Computed values

DFT-PBEsol gives 4H-SiC [P63mc] (+1.6% uniaxial strain along [1-100]) a minimum optical phonon frequency ω_min at the Γ point (imaginary modes negative) of 186.4 cm-1.
PBE+D3(BJ) predicts that SnMoS₂Se₂ [No. 156] (-1.6% biaxial strain in the (0001) plane) has an a-axis length of 3.378 angstrom.
DFT-PBEsol predicts that Ba₂ZrTiO₆ [No. 225] has a calculated band gap of 2.37 eV. In experiments on Ba2ZrTiO6 (alloy, Pm-3m), the band gap is 3.3 eV (diffuse reflectance).
DFT-PBE predicts that CoFe₂Ni [No. 123] has a net spin moment of 1.83 μB/atom.
DFT-PBEsol gives Ir15Al4 [P4/mmm] an E_form of -0.15 eV/atom.
SCAN predicts that NbAs [No. 225] has a D(E) averaged from about 0.2 eV below to about 0.2 eV above E_F of 0.848 states/eV per atom and a mean Fermi speed of 5.805 10⁵ m/s.
DFT-PBE gives ordered In₀.₈Al₀.₂Sb [No. 160] a crystallographic density D_x of 5.170 g/cm^3, an avg. NN distance r_NN of 2.815 angstrom, an a-axis length of 4.634 angstrom, a lattice constant c of 56.74 angstrom and an average nearest-neighbor distance at the 4-coordinate Sb site of 2.838 angstrom.
DFT-PBEsol predicts that B8 BeTe has a volume of 18.7 A^3/atom.
DFT (LDA) predicts that Na₂V₃Cl₈ [No. 166] (remark: not the ground state; doubtful: it includes the strain energy of another functional's geometry) has an E_form of -1.39 eV/atom.
DFT-PBEsol gives Li₂BiNbS₆ [No. 148] a volume of 20.5 A^3/atom.
DFT-PBE gives MgCuO2 [Pm] a volume of 12.4 A^3/atom.
DFT-PBE gives Ba2SbI [P3m1] a calculated minimum direct band gap of 1.538 eV.
DFT-PBEsol predicts that In₆AlP₅As₂ [No. 160] has a volume of 25.4 A^3/atom.
DFT-PBE predicts that La₂GaAlO₆ [No. 123] (at 7.5 GPa) has a calculated minimum direct band gap of 3.641 eV.
DFT-PBE gives CuPt [No. 221] a volume of 13.8 A^3/atom.
MEAM (force field) predicts that AlN (+2% uniaxial strain along [11-20], other dimensions held) (remark: without LO-TO splitting) has a highest phonon wavenumber at q = 0 (without LO–TO splitting) of 775 cm-1. When AlN (F-43m) is measured, the highest zone-centre phonon is 646 cm⁻¹ (film, infrared spectroscopic ellipsometry).
DFT-PBE gives LaAg3Si2 [P6/mmm] (on the lattice of LaRu3Si2) (remark: doubtful) a D(E) averaged from about 0.2 eV below to about 0.2 eV above E_F of 0.294 states/eV per atom.
r2SCAN+rVV10 gives an atomically thin sheet of TaWS₃Se (+2% uniaxial strain in its plane, at right angles to a shortest lattice vector, other dimensions held) (remark: doubtful) a WF of 5.81 eV.
PET-OMat-S (machine-learned potential) predicts that Nb₄SbAsP₂ [No. 7] has a volume of 17.9 A^3/atom.
DFT-PBEsol predicts that Ta6SnGe [Pm-3] (+1.5% biaxial strain in the (001) plane) has a crystallographic density D_x of 14.87 g/cm^3, an avg. NN distance r_NN of 2.660 angstrom, a d_min(Ge–first shell) of 2.884 angstrom, a distance from germanium to the furthest atom in its first coordination sphere of 2.932 angstrom and a strain component in the direction normal to (001) of -1.188 %.
DFT-PBEsol predicts that SiO2 [P212121] has a minimum optical phonon frequency ω_min at the Γ point (imaginary modes negative) of 27.47 cm-1, a direction-averaged optical dielectric constant of 2.255 and an isotropically averaged refractive index n(λ → ∞) of 1.502. Measurements on SiO2 (amorphous) find a refractive index of 1.46 (glass). Measurements on SiO2 (phase not stated) find an electronic permittivity of 2.3 (from n squared).
MACE-MPA-0 (machine-learned potential) gives CaHfTa₂O₈ [No. 3] a minimum optical phonon frequency ω_min at the Γ point (imaginary modes negative) of 88.77 cm-1.
DFT-PBE predicts that FeCS₃ [No. 167] has a D(E) averaged from about 0.2 eV below to about 0.2 eV above E_F of 0.396 states/eV per atom.
DFT (LDA) gives RuO2 [P42/mnm] (remark: without LO-TO splitting) a highest phonon wavenumber at q = 0 (without LO–TO splitting) of 742 cm-1. In experiments on RuO2 (P42/mnm), the highest zone-centre phonon is 716 cm⁻¹ (rutile, single crystal, B2g, highest of Raman-active modes only, Raman scattering).